{"formula": "CuZn2WO6", "sg": "P1", "xc": "r²SCAN", "lattice constant a [Å]": 4.904, "lattice constant b [Å]": 5.329, "lattice constant c [Å]": 5.355}
{"formula": "ScBi2AlO6", "sg": "P21/c", "xc": "r²SCAN", "lattice constant a [Å]": 5.446, "lattice constant b [Å]": 5.612, "lattice constant c [Å]": 9.507}
{"formula": "Ba3CaGe2O8", "sg": "P-3m1", "case": "H_O center (2-fold site), 1 in every 16 substituted", "xc": "HSE", "lattice constant a [Å]": 5.907, "lattice constant c [Å]": 7.563, "mean distance from the doped site to its nearest neighbour [Å]": 2.010, "change in volume per atom [%]": 1.144}
{"formula": "In3Al4As4Sb3", "sg": "Cm", "case": "Mg_Al center (site 4 of 4), 1 in every 12 substituted", "xc": "r²SCAN", "lattice constant a [Å]": 7.411, "lattice constant b [Å]": 4.279, "lattice constant c [Å]": 24.91, "mean distance from the doped site to its 4 nearest neighbours [Å]": 2.740, "change in volume per atom [%]": 0.444}
{"formula": "Bi2GeO5", "sg": "Cm", "case": "N substituting for O (site 3 of 4), 1 in 20", "xc": "GGA-PBEsol", "lattice constant a [Å]": 7.521, "lattice constant b [Å]": 8.218, "lattice constant c [Å]": 5.592, "mean distance from the doped site to its nearest neighbour [Å]": 1.825, "change in volume per atom [%]": 0.241}
{"formula": "Ca2Ti3O8", "sg": "C2/m", "case": "In_Ca center, 1 in every 8 substituted", "xc": "r²SCAN", "lattice constant a [Å]": 11.06, "lattice constant b [Å]": 6.061, "lattice constant c [Å]": 5.050, "mean distance from the doped site to its 6 nearest neighbours [Å]": 2.229, "change in volume per atom [%]": -0.811}
{"formula": "ordered Si0.5Sn0.5", "sg": "Cm", "case": "Ga_Sn center (next to 4 Si), 12.5% Ga-doped", "xc": "r²SCAN", "lattice constant a [Å]": 14.19, "lattice constant b [Å]": 4.119, "lattice constant c [Å]": 7.287, "mean distance from the doped site to its 4 nearest neighbours [Å]": 2.483, "change in volume per atom [%]": -3.238}
{"formula": "Co3Ni5Cu2", "sg": "P3m1", "xc": "GGA-PBEsol", "lattice constant a [Å]": 2.463, "lattice constant c [Å]": 20.16}
{"formula": "NbMoSiGe3", "sg": "Amm2", "xc": "r²SCAN", "lattice constant a [Å]": 4.702, "lattice constant b [Å]": 4.704, "lattice constant c [Å]": 8.257, "density [g/cm³]": 7.908, "mean distance to the nearest neighbour [Å]": 2.693, "mean distance from Nb to its 10 nearest neighbours [Å]": 2.722}
{"formula": "BiGaO3", "sg": "Pmc21", "xc": "HSE", "lattice constant a [Å]": 3.624, "lattice constant b [Å]": 5.865, "lattice constant c [Å]": 6.074}
{"formula": "ZrNb3C2N2", "sg": "P4/mmm", "xc": "r²SCAN", "lattice constant a [Å]": 3.167, "lattice constant c [Å]": 9.055, "density [g/cm³]": 7.717, "mean distance to the nearest neighbour [Å]": 2.222, "shortest distance between two atoms [Å]": 2.198}
{"formula": "SrMg2Rh", "sg": "R3m", "case": "Cd_Mg center (site 1 of 2), 1 in every 16 substituted", "xc": "r²SCAN", "lattice constant a [Å]": 4.603, "lattice constant c [Å]": 16.93, "mean distance from the doped site to its 6 nearest neighbours [Å]": 2.835, "change in volume per atom [%]": -0.321}
{"formula": "Mg2Ga", "sg": "P-62m", "case": "Sn_Mg center (13-fold site), 1 in every 18 substituted", "xc": "r²SCAN", "lattice constant a [Å]": 7.773, "lattice constant c [Å]": 3.419, "mean distance from the doped site to its 13 nearest neighbours [Å]": 3.162, "change in volume per atom [%]": 1.307}
{"formula": "K2B2Se7", "sg": "P-1", "xc": "HSE", "lattice constant a [Å]": 7.236, "lattice constant b [Å]": 8.714, "lattice constant c [Å]": 11.28}
{"formula": "CaCrF5", "sg": "C2/c", "xc": "HSE", "lattice constant a [Å]": 8.993, "lattice constant b [Å]": 6.502, "lattice constant c [Å]": 7.570, "density [g/cm³]": 3.094, "mean distance to the nearest neighbour [Å]": 1.946, "β of the conventional cell [°]": 114.9, "expt.": "a = 9.005, b = 6.472, c = 7.533 Å (crystal structure refinement, on the paper's own axes)"}
{"formula": "ordered Sn0.3125Ge0.125Si0.5625", "sg": "P1", "xc": "r²SCAN", "lattice constant a [Å]": 4.065, "lattice constant b [Å]": 7.154, "lattice constant c [Å]": 14.10}
{"formula": "Al4PAsBiSb", "sg": "Pm", "xc": "r²SCAN", "lattice constant a [Å]": 7.234, "lattice constant b [Å]": 4.181, "lattice constant c [Å]": 13.93, "density [g/cm³]": 4.357, "mean distance to the nearest neighbour [Å]": 2.494, "β of the conventional cell [°]": 100.0}
{"formula": "Mg4IrRhSn2", "sg": "P-6m2", "xc": "r²SCAN", "lattice constant a [Å]": 4.538, "lattice constant c [Å]": 8.597}
{"formula": "Y3IrPtAgIn3", "sg": "P3", "case": "Fe_Pt center, 1 in every 6 substituted", "xc": "GGA-PBEsol", "lattice constant a [Å]": 7.640, "lattice constant c [Å]": 3.787, "mean distance from the doped site to its 9 nearest neighbours [Å]": 2.947, "change in volume per atom [%]": -0.106}
{"formula": "Ga2B3N5", "sg": "Cm", "case": "Al_Ga center (site 1 of 2), 1 in every 6 substituted", "xc": "r²SCAN", "lattice constant a [Å]": 9.177, "lattice constant b [Å]": 2.776, "lattice constant c [Å]": 6.938, "mean distance from the doped site to its 4 nearest neighbours [Å]": 1.842, "change in volume per atom [%]": -0.636}
{"formula": "Ti3VCN3", "sg": "R3m", "case": "O substituting for N (site 2 of 3), 1 in 12", "xc": "r²SCAN", "lattice constant a [Å]": 2.983, "lattice constant c [Å]": 29.33, "mean distance from the doped site to its 6 nearest neighbours [Å]": 2.215, "change in volume per atom [%]": 0.449}
{"formula": "Mn3Ge", "sg": "Pm-3m", "case": "Au_Ge center, 1 in every 8 substituted", "xc": "GGA-PBEsol", "lattice constant a [Å]": 3.596, "mean distance from the doped site to its 12 nearest neighbours [Å]": 2.570, "change in volume per atom [%]": 0.343}
{"formula": "TaTi2SiC4", "sg": "P3m1", "xc": "r²SCAN", "lattice constant a [Å]": 3.284, "lattice constant c [Å]": 10.88, "density [g/cm³]": 5.768, "mean distance to the nearest neighbour [Å]": 1.982, "shortest distance between two atoms [Å]": 1.877}
{"formula": "LaAg4In8", "sg": "C2/m", "case": "Pt_Ag center (site 2 of 2), 25% Pt-doped", "xc": "GGA-PBEsol", "lattice constant a [Å]": 11.34, "lattice constant b [Å]": 9.772, "lattice constant c [Å]": 5.824, "mean distance from the doped site to its 10 nearest neighbours [Å]": 2.899, "change in volume per atom [%]": -2.465}
{"formula": "K2Ca2SbBi", "sg": "P4mm", "case": "Ge_Bi center, 1 in every 4 substituted", "xc": "r²SCAN", "lattice constant a [Å]": 5.363, "lattice constant c [Å]": 8.249, "mean distance from the doped site to its 9 nearest neighbours [Å]": 3.587, "change in volume per atom [%]": -1.033}
{"formula": "MoTiTe4", "sg": "P-6m2", "xc": "r²SCAN+rVV10", "lattice constant a [Å]": 3.646, "lattice constant c [Å]": 14.01}
{"formula": "RbKFe2Se4", "sg": "C2", "xc": "r²SCAN", "lattice constant a [Å]": 7.429, "lattice constant b [Å]": 12.02, "lattice constant c [Å]": 5.691}
{"formula": "Y8Te", "sg": "P-62m", "xc": "r²SCAN", "lattice constant a [Å]": 9.282, "lattice constant c [Å]": 3.867}
{"formula": "ZrTiSeTe3", "sg": "Pm", "case": "Fe substituting for Ti, 12.5% Fe", "xc": "r²SCAN+rVV10", "lattice constant a [Å]": 6.583, "lattice constant b [Å]": 3.828, "lattice constant c [Å]": 6.648, "mean distance from the doped site to its 6 nearest neighbours [Å]": 2.732, "change in volume per atom [%]": -0.120}
{"formula": "HfTiNbSn", "sg": "P4mm", "xc": "r²SCAN", "lattice constant a [Å]": 3.516, "lattice constant c [Å]": 6.314, "density [g/cm³]": 9.321, "mean distance to the nearest neighbour [Å]": 2.904, "shortest distance between two atoms [Å]": 2.874}
{"formula": "PdAuIn4", "sg": "P4/mmm", "xc": "r²SCAN", "lattice constant a [Å]": 4.564, "lattice constant c [Å]": 6.512, "density [g/cm³]": 9.337, "mean distance to the nearest neighbour [Å]": 2.782, "shortest distance between two atoms [Å]": 2.771}
{"formula": "InGa4P4Sb", "sg": "Imm2", "xc": "HSE", "lattice constant a [Å]": 3.992, "lattice constant b [Å]": 20.23, "lattice constant c [Å]": 5.654, "density [g/cm³]": 4.649, "mean distance to the nearest neighbour [Å]": 2.415, "shortest distance between two atoms [Å]": 2.368}